Crystal, Space group, System, Functional, Result, measured
ordered Hf0.5Zr0.5Se2, P-4m2, -, PBEsol, ρ 7.020 g cm⁻³; mean nearest-neighbour distance 2.661 Å; cell length a 4.572 Å; unit cell dimension c 6.625 Å; average nearest-neighbor distance at the 2-coordinate Se site 2.661 Å, -
Nb1 S3 Te1 W1, P3m1, -, PBE+D3(BJ), ρ 7.142 g cm⁻³; mean nearest-neighbour distance 2.490 Å; cell length a 3.312 Å; unit cell dimension c 12.25 Å; average nearest-neighbor distance at the 6-coordinate Nb site 2.466 Å, -
AgNiAl, R3m, -, PBE, ρ 7.331 g cm⁻³; mean nearest-neighbour distance 2.525 Å; cell length a 2.851 Å; unit cell dimension c 18.68 Å; average nearest-neighbor distance at the 12-coordinate Ni site 2.716 Å, -
Fe1 Hf2 Nb1 O8, Cmm2, -, r2SCAN, ρ 7.445 g cm⁻³; mean nearest-neighbour distance 2.001 Å; cell length a 6.690 Å; unit-cell edge length b 6.755 Å; unit cell dimension c 6.256 Å; average nearest-neighbor distance at the 6-coordinate Fe site 2.040 Å, -
Al1 Zr2, I4/mcm, -, PBE, ρ 5.513 g cm⁻³; mean nearest-neighbour distance 2.851 Å; cell length a 6.835 Å; unit cell dimension c 5.402 Å; average nearest-neighbor distance at the 10-coordinate Al site 2.881 Å, "a = 6.854, c = 5.501 Å (powder, X-ray diffraction); Al1 Zr2 (phase not stated): density 5.654 g/cm³ (X-ray density)"
CoAg, P-6m2, spins alternating (10-11) planes, PBEsol, ρ 10.11 g cm⁻³; mean nearest-neighbour distance 2.617 Å, -
Mn3BN3, P4/mmm, -, PBEsol, ρ 6.149 g cm⁻³; mean nearest-neighbour distance 1.761 Å; cell length a 2.931 Å; unit cell dimension c 6.843 Å; Mn-site bond distance averaged over the first neighbor shell 2.056 Å, -
Hf1 Ni1 Si2 V1, I-4m2, -, PBEsol, ρ 8.016 g cm⁻³; mean nearest-neighbour distance 2.430 Å; cell length a 3.737 Å; unit cell dimension c 10.21 Å; average nearest-neighbor distance at the 8-coordinate V site 2.490 Å, -
N3 Ta1 Ti2, Cm, -, r2SCAN, ρ 8.693 g cm⁻³; mean nearest-neighbour distance 2.156 Å; cell length a 7.489 Å; unit-cell edge length b 2.915 Å; unit cell dimension c 5.747 Å; β (conventional cell) 104.0 degrees, -
L21 Ni2VSn, -, -, PBEsol, ρ 8.997 g cm⁻³; mean nearest-neighbour distance 2.582 Å; cell length a 5.962 Å; average nearest-neighbor distance at the 8-coordinate V site 2.582 Å, a = 6.035 Å (diffraction)
Th2GaH4, I4/mcm, -, r2SCAN, ρ 9.596 g cm⁻³; mean nearest-neighbour distance 2.223 Å; cell length a 7.550 Å; unit cell dimension c 6.531 Å; average nearest-neighbor distance at the 18-coordinate Ga site 3.162 Å, -
Ta4CN, P31m, -, PBEsol, ρ 15.55 g cm⁻³; mean nearest-neighbour distance 2.153 Å; cell length a 5.318 Å; unit cell dimension c 9.809 Å, -
Al1 C2 V3, P63/mmc, -, r2SCAN, ρ 5.182 g cm⁻³; mean nearest-neighbour distance 2.132 Å; cell length a 2.905 Å; unit cell dimension c 17.87 Å; V-site bond distance averaged over the first neighbor shell 2.039 Å, -
ordered Cd0.5Mg0.5S, P3m1, -, PBEsol, ρ 3.519 g cm⁻³; mean nearest-neighbour distance 2.470 Å; cell length a 4.078 Å; unit cell dimension c 6.581 Å; average nearest-neighbor distance at the 4-coordinate Mg site 2.459 Å, -
Bi1 In1 O2 S1, I4mm, -, PBE, ρ 7.473 g cm⁻³; mean nearest-neighbour distance 2.412 Å; cell length a 3.778 Å; unit cell dimension c 12.07 Å; average nearest-neighbor distance at the 21-coordinate S site 3.495 Å, -
rock-salt silver chloride, -, -, PBEsol, ρ 5.878 g cm⁻³; mean nearest-neighbour distance 2.725 Å; cell length a 5.451 Å; average nearest-neighbor distance at the 6-coordinate Cl site 2.725 Å, "density 5.55 g/cm³ (halite type, X-ray density), a = 5.549 Å (298 K)"